1. Zn3MgS4 (Pmm2), with +3% equibiaxial strain applied parallel to (001): DFT (LDA) computed largest energy gap near the Fermi level 1.794 eV, computed HOMO-LUMO gap 1.794 eV; vs experiment: Zn0.75Mg0.25S (alloy, P63mc): band gap 3.95 eV (film, 300 K, optical transmission)
2. 6H-SiC: PBE0@PBE computed largest energy gap near the Fermi level 3.562 eV, computed HOMO-LUMO gap 3.562 eV; vs experiment: band gap 2.86 eV (6H, 300 K)
3. MoWSe2Te2 (P3m1): DFT-PBE computed largest energy gap near the Fermi level 0.531 eV, computed HOMO-LUMO gap 0.531 eV
4. Ba2HfS4 (I4/mmm), La substituting for Ba, 10% La: DFT-PBEsol computed largest energy gap near the Fermi level 0.937 eV, computed HOMO-LUMO gap 0.000 eV
5. WSeTe, Nb substituting for W in a sheet, 8.33% Nb: DFT-PBE computed largest energy gap near the Fermi level 1.300 eV, computed HOMO-LUMO gap 0.000 eV
6. perovskite KMgF3 (Pm-3m): HSE06@PBE computed largest energy gap near the Fermi level 9.535 eV, computed HOMO-LUMO gap 9.535 eV
7. CaLiP (P31m), In_Li, 1/9 substitution: DFT-r2SCAN computed largest energy gap near the Fermi level 0.860 eV, computed HOMO-LUMO gap 0.860 eV
8. Ti3N2O3 (Cmcm), Vac_O^0 (3-fold site), 48-atom host supercell: DFT-PBEsol computed largest energy gap near the Fermi level 1.826 eV, computed HOMO-LUMO gap 0.000 eV
9. MoCaO4 (I4_1/a): PBEsol0 computed largest energy gap near the Fermi level 5.599 eV, computed HOMO-LUMO gap 5.599 eV; vs experiment: band gap 3.79 eV (tetragonal scheelite, powder, UV-vis diffuse reflectance)
10. InCu2ScO4 (P-3m1), Cu_In^0, -1% biaxial strain in the (0001) plane, 32-atom supercell: DFT-r2SCAN computed largest energy gap near the Fermi level 0.884 eV, computed HOMO-LUMO gap 0.092 eV
11. BiCl (C2/m), Vac_Cl^0 (site 2 of 2), 24-atom host supercell: r2SCAN+D3(BJ) computed largest energy gap near the Fermi level 0.316 eV, computed HOMO-LUMO gap 0.000 eV
12. AgO4I (I-42m), under -1% of biaxial strain in the (001) plane (on the ordered crystal's own axes): DFT-HSE06 computed largest energy gap near the Fermi level 1.906 eV, computed HOMO-LUMO gap 1.755 eV; vs experiment: unstrained AgO4I (I41/a): optical gap 1.69 eV (powder, direct, UV-vis diffuse reflectance)
13. Al3GaP4 (Cc): DFT-r2SCAN computed largest energy gap near the Fermi level 1.916 eV, computed HOMO-LUMO gap 1.916 eV
14. AlP (I-4m2), Si_P, 1-in-27 doping, with -0.8% equibiaxial strain parallel to (001): PBE0 computed largest energy gap near the Fermi level 1.293 eV, computed HOMO-LUMO gap 0.925 eV, net spin magnetisation per cell 1 μB, maximum site-projected spin moment 0.158 μB; vs experiment: undoped AlP (F-43m): band gap 2.45 eV (300 K)
15. BiSbTe3, 2D slab: PBE+D3(BJ) computed largest energy gap near the Fermi level 0.836 eV, computed HOMO-LUMO gap 0.836 eV
16. zinc blende ZnSe, H_i^0, 32-atom host supercell: DFT-PBEsol computed largest energy gap near the Fermi level 1.093 eV, computed HOMO-LUMO gap 0.000 eV; vs experiment: undoped ZnSe (F-43m): band gap 2.82 eV
17. Rb2S (Pnma): DFT-PBE computed largest energy gap near the Fermi level 2.161 eV, computed HOMO-LUMO gap 2.161 eV
18. ZnS (Cm), Vac_S^0 (site 4 of 7), 42-atom host supercell: WC computed largest energy gap near the Fermi level 2.208 eV, computed HOMO-LUMO gap 2.208 eV; vs experiment: undoped ZnS (zincblende, F-43m): band gap 3.68 eV (300 K)
19. Al3Ga2InTe6, 2D slab: DFT-PBE computed largest energy gap near the Fermi level 1.731 eV, computed HOMO-LUMO gap 1.731 eV
20. Th2SiGeO8 (I-4m2), B_Ge, 1/4 substitution: HSE06+D3(BJ) computed largest energy gap near the Fermi level 4.803 eV, computed HOMO-LUMO gap 1.165 eV, net spin magnetisation per cell 1 μB, maximum site-projected spin moment 0.185 μB
21. W2MoS6 (Cm), neutral S vacancy (site 5 of 6), 36-atom cell: HSE06@PBE computed largest energy gap near the Fermi level 1.028 eV, computed HOMO-LUMO gap 1.028 eV
22. YScTa2O8 (P2), F substituting for O (next to 2 Ta and 1 Y), 12.5% F: DFT-HSE06 computed largest energy gap near the Fermi level 3.622 eV, computed HOMO-LUMO gap 1.000 eV, net spin magnetisation per cell 1 μB, maximum site-projected spin moment 0.332 μB
23. SnSi6Ge7 (R3): HSEsol computed largest energy gap near the Fermi level 1.102 eV, computed HOMO-LUMO gap 1.102 eV
24. AlGa4As5 (Cm): DFT-HSE06 computed largest energy gap near the Fermi level 1.374 eV, computed HOMO-LUMO gap 1.374 eV; vs experiment: Al0.2Ga0.8As (alloy, F-43m): band gap 1.7 eV (film, host layers of quantum well solar cell)